First-principles data

AlAs, using the r²SCAN-relaxed structure / evGW0 / calculated minimum direct energy gap 3.31 eV [lab value: smallest direct gap 3.02 eV (298 K, at zone centre)]
FeSi-type CoSi / r²SCANh / elastic stiffness coefficient c33 443 GPa / elastic stiffness coefficient c44 143 GPa / elastic stiffness coefficient c66 143 GPa [lab value: C44 115.9 GPa (single crystal, 300 K)]
perovskite KMgF3 in Pm-3m / r²SCANh (remark: of the electrons alone, at long wavelengths) / index of refraction 1.41 / birefringence 0.000 [lab value: refractive index 1.404 (powder, at 589 nm, grain immersion)]
C15 HfV2 in Fd-3m / r²SCAN0 / elastic stiffness coefficient c33 207 GPa / elastic stiffness coefficient c44 74.0 GPa / elastic stiffness coefficient c66 80.6 GPa [lab value: C44 17 GPa (200 K, sound velocity)]
RDP (RbH2PO4) in I-42d / PBE+D3 / volume 13.1 A^3/atom [lab value: RbH2PO4 (Fdd2): volume 13.04 Å³/atom (diffraction)]
hexagonal Cs2W3O9(TeO3) in P6_3 / DFT-r2SCAN / atomisation energy per atom 5.61 eV/atom
SiI4 in Pa-3 / vdW-DF2 / a 12.305 angstrom [lab value: a = 12.01 Å (cubic)]
kagome CsTi3Bi5 / optB88-vdW / volume 30.8 A^3/atom
BaZnF4 in Cmc21 / optB86b-vdW / shear modulus of a randomly oriented polycrystal 25.1 GPa / E_iso 65.9 GPa / Poisson's ratio (polycrystalline average) 0.314 / elastic stiffness coefficient c11 132 GPa / elastic stiffness coefficient c12 44.7 GPa / elastic stiffness coefficient c13 63.5 GPa
cristobalite-type BPO4 in I-4 / B3LYP / ion-clamped dielectric constant 2.43 [lab value: electronic permittivity 2.7 (tetragonal I-4, single crystal, in the basal plane, 300 K, FTIR reflectivity)]
galena (PbS) in Fm-3m / HSE06+D3 / calculated minimum direct energy gap 0.64 eV [lab value: smallest direct gap 0.41 eV (rocksalt, 300 K)]
calcite-type FeCO3 / DFT-PBEsol / volume 9.4 A^3/atom [lab value: volume 9.75 Å³/atom (diffraction)]
monoclinic BaCuB2O5 in C2 / B3LYP / total magnetic moment per atom 0.11 Bohr magnetons per atom
NiWO4 in P2/c / DFT-r2SCAN / calculated minimum direct energy gap 2.29 eV [lab value: NiWO4 (P2/c): smallest direct gap 3.0 eV (nanostructure, UV-Vis-NIR absorbance)]
C15 NbCr2 / PBE+D3 / ΔE_f -0.03 eV/atom [lab value: formation enthalpy -20.9 kJ/mol]
Co3Al2Si3O12 garnet / optB86b-vdW (remark: in its own antiferromagnetic order) / total magnetic moment per atom 0.00 Bohr magnetons per atom
orthorhombic CsLiSO4 in Pnma / AM05 / a 8.891 angstrom / b 5.493 angstrom / lattice parameter c 9.650 angstrom [lab value: a = 8.82, b = 5.456, c = 9.456 Å (diffraction, on the paper's own axes)]
gray tin (Sn) / DFT-HSE06 / a 6.556 angstrom [lab value: a = 6.47 Å (α, gray, diamond cubic, 291 K)]
corundum-type Ti2O3 in R-3c / vdW-DF-cx / a 5.059 angstrom / lattice parameter c 13.852 angstrom [lab value: a = 5.148, c = 13.636 Å (298 K)]
tetragonal Tl2CdSnSe4 in I-42m, r2SCAN+rVV10 optimized structure / G₀W₀@r²SCAN / calculated minimum direct energy gap 1.56 eV [lab value: band gap 1.39 eV (optical)]
monoclinic NaH3Se2O6 in P2_1/c / DFT-PBEsol / calculated energy gap 4.23 eV [lab value: optical gap 4.95 eV (α, single crystal, 293 K, optical absorption edge)]
normal spinel ZnFe2O4 / DFT-PBE / highest vibrational frequency at Γ including longitudinal-transverse optical splitting 590 cm-1
defect chalcopyrite ZnGa2Se4 in I-4 / DFT-PBE / volume 25.1 A^3/atom
cubic GdRh in Pm-3m / PET-OMat (a learned potential that was trained on PBE), at its own relaxed structure and not DFT's / volume 20.8 A^3/atom [lab value: volume 20.27 Å³/atom (diffraction)]
orthorhombic Rb(H2SeO3)(HSeO3) in P2_12_12_1 / r²SCAN+D4 / calculated minimum direct energy gap 4.66 eV [lab value: optical gap 4.84 eV (single crystal, 293 K, optical absorption edge)]
Ti2GeC MAX phase in P63/mmc / LAK / bulk modulus B_0 161 GPa [lab value: bulk modulus 211 GPa (MAX phase)]
monoclinic Bi2Hg3S2Cl8 in C2/m / DFT-PBEsol / ΔE_f -0.77 eV/atom
orthorhombic Li2GeO3 in Cmc2_1 / rVV10 (remark: without LO-TO splitting) / highest optical phonon frequency at Γ 752 cm-1
V2AlC MAX phase / PBE+D3 (remark: the same as without the splitting, since it is a metal in PBE+D3) / highest vibrational frequency at Γ including longitudinal-transverse optical splitting 719 cm-1
tetragonal GdC2 / BEEF-vdW / Gd spin moment 6.82 Bohr magnetons
orthorhombic LuNiSi3 in Cmmm / r²SCAN+rVV10 / volume 15.5 A^3/atom
cubic EuF2 / B3LYP / highest vibrational frequency at Γ including longitudinal-transverse optical splitting 337 cm-1 / wavenumber of the LO mode at the zone centre 337 cm-1 [lab value: zone-centre LO phonon 347 cm⁻¹ (fluorite, 298 K)]